First-principles data

Calculations on the (100) facet of Zr₄TiC₅ (C2/m, monoclinic) (9.5 Å film) with r²SCAN yield a WF of 3.47 eV. Calculations on the (001) surface of PdSn (Pnma) (12.6 Å film) with PBEsol yield a WF of 4.24 eV. Calculations on the (0001) surface of Sr3CrN3 (P63/m) (7.9 Å film) with PBEsol (remark: doubtful) yield a WF of 2.52 eV. Calculations on the (100) facet of In₂AlNSb₂ (I4̄m2, tetragonal) (8.2 Å film) with r²SCAN yield a WF of 4.33 eV. Calculations on the (101̄0) facet of dihafnium sulfide (P6₃/mmc, hexagonal) (5.9 Å film) with PBE yield a WF of 3.99 eV. Calculations on a two-dimensional (2D) nanosheet of Hf₂ZrTaSe₈ (C2/m, monoclinic) (2 layers) with PBE+D3(BJ) yield a WF of 5.03 eV. With PBEsol, we obtain for the (001) surface of W3Mo2 (C2/m) (14.9 Å film) a WF of 3.92 eV. Calculations on a neutral S vacancy (site 2 of 2) in a sheet of Hf3S4Se2 (27-atom cell) with PBE (remark: doubtful: the k-mesh, or the interpolation on it, may be too coarse) yield a WF of 4.86 eV. As measured, TaSe2 (P63/mmc) has a work function of 5.5 eV (film, 4 layers, in-situ ultraviolet photoemission). Calculations on a two-dimensional (2D) nanosheet of tantalum diselenide (P6₃/mmc, hexagonal) (3 layers) with r²SCAN yield a WF of 5.54 eV. Calculations on a two-dimensional (2D) nanosheet of GeSSe (P3m1, trigonal) (4 layers) with revPBE+D3(BJ) (remark: doubtful) yield a WF of 6.09 eV. Calculations on a film with its surfaces parallel to the (001) planes of nickel germanide (about 9 Å thick) with PBEsol yield a WF of 4.56 eV. With PBEsol, we obtain for the (010) facet of MnP-type platinum monogermanide (Pnma, orthorhombic) (7.4 Å film) a WF of 4.79 eV.